DFT results

compound, space group, system, measured, method, V/N [Å3/atom]
antiferroelectric sodium cyanide, -, -, -, PET-OMat-S (machine-learned potential), 16.7
tetragonal CTi6Zn2, P4/mmm, -, -, optPBE-vdW, 15.4
trigonal Al2Mg2S2Se3, P-3m1, -3% uniaxial strain along [1-100], -, HSE06+D3, 21.6
monoclinic BiLi3Mg2O6, C2/m, -, -, HISS+SOC, 9.7
L12 Al3Y, Pm-3m, -, -, r²SCAN, 19.1
Li2HfI6, R-3, -, -, rVV10, 33.9
hexagonal SiSn, P-6m2, at 3 GPa, -, r2SCAN-L, 26.0
Hf2NSn MAX phase, P63/mmc, -, -, HSE, 16.6
orthorhombic BZO, Cmmm, -, BaZrO3 (Pm-3m): volume 14.73 Å³/atom (diffraction), MACE-MPA-0 (machine-learned potential), 15.9
triclinic MoTaW4, P-1, -, -, BEEF-vdW, 16.4
Rb2Po, I4/mmm, -, -, r2SCAN+D3(BJ)-ATM, 54.3
BSeCl, Amm2, -, -, DFT-LDA, 22.7
tetragonal bismuth niobate, I41/amd, -, BiNbO4 (P-1): volume 13.55 Å³/atom (diffraction), PET-OMAD-S (machine-learned potential), 15.5
tetragonal Mo7Ti, P4/mmm, -3% biaxial strain in the (001) plane, -, HSE, 14.8
tetragonal Al4Ta2Zr, I4/mmm, -, -, rev-vdW-DF2, 17.6
MgB2SiO6, R-3, -, -, PET-MAD-S 1.6 (machine-learned potential), 8.2
rhombohedral O6PbSb2Sn, R3, -, -, r²SCAN, 18.9
MgNi2Ga, P4/mmm, -, -, GGA-PBEsol, 12.8
AuCN, P6mm, -, -, optB86b-vdW, 16.5
L12 Pt3Ag, Pm-3m, -, volume 14.83 Å³/atom (diffraction), HISS, 15.4
tetragonal SiTi2, I4/mcm, -, -, SevenNet-l3i5 (machine-learned potential), 15.9
cubic AgC4InN4, P-43m, -, -, PET-OMat-S (machine-learned potential), 26.4
Pt5AlSn, P4/mmm, -, -, DFT-LDA, 16.1
hexagonal HfSiZr, P63/mmc, -, -, GGA-PBEsol, 18.1
LiAg, R-3m, -, LiAg (Pm-3m): volume 15.90 Å³/atom (diffraction), BEEF-vdW, 17.1
tetragonal CuInO3Sr2Te, P4/nmm, -, -, GGA-PBEsol, 17.6
tetragonal CGeSn2, I-42d, -, -, PET-OMAD-S (machine-learned potential), 21.3
trigonal S2Se4Ti3, P3m1, +1% biaxial strain in the (0001) plane, -, r2SCAN+D3(BJ), 21.2
tetragonal FePdPtTa, I-4m2, +2% biaxial strain in the (001) plane, -, DFT-LDA, 14.2
B1 indium(III) nitride, -, -, InN (P63mc): volume 15.39 Å³/atom (diffraction), GGA-PBEsol, 12.5
tetragonal BiF2Pb2SbZn2, P4mm, -, -, r2SCAN+rVV10+SOC, 21.9
Hf2NbGa, P4/mmm, -, -, r²SCAN, 19.1